According to r2SCAN, the Ti5Si (21-31) surface (R32) has a surface energy of 2.20 J/m².
At the r2SCAN+U+rVV10 level, the CdMnGeO4 (001) surface (Imma) shows an ionization potential of 5.74 eV.
According to r2SCAN+U, BaMoO3 (P4/mmm) has an energy of formation of -2.64 eV per atom. As measured, BaMoO3 (Pm-3m) has a formation enthalpy of -1227 kJ/mol, or -2.543 eV per atom (give or take 0.031, at 298 K, by bomb calorimetry and emf).
According to r2SCAN+rVV10, Sc2S5 (Immm) has a volume of 24.1 Å³ per atom.
According to r2SCAN+rVV10, CaSiAs2S6 (C2) has a density of 2.66 g/cm³, an energy above competing phases of 22 meV/atom and a cohesive energy of 3.96 eV/atom.
According to r2SCANh, FeO (P42/mmc) has a largest atomic moment of 3.39 μB, a magnetisation of 0.00 T and a lead of parallel spins over the best other order of -94 meV per magnetic atom. Experiment gives FeO (Fm-3m) an ordered moment of 4.03 μB (for Fe, for the composition Fe₀.₉₉O, at 8 K, by neutron diffraction, on a powder).
According to r2SCAN+rVV10, Ti2SnO5 (Pbca) has an energy of formation of -2.88 eV per atom.
According to r2SCAN+rVV10, KSbS2 (C2/c) has a density of 3.26 g/cm³, an energy above competing phases of -24 meV/atom and a cohesive energy of 3.34 eV/atom. Experiment gives it a density of 3.26 g/cm³ (monoclinic, X-ray density).
According to r2SCAN, Sr2CuNiCoFeN4 (P-1) has a net moment of 0.00 μB per atom.
At the r2SCAN level, the Al2AsP (113) surface (P-4m2) shows a surface energy of 1.18 J/m².
At the r2SCAN level, Sc2GaN3 (Imm2) shows a density of 4.71 g/cm³, an energy above competing phases of 258 meV/atom and a cohesive energy of 5.62 eV/atom.
According to r2SCAN+rVV10, Ba2(AsO4)F (C2/m) has an energy of formation of -2.88 eV per atom.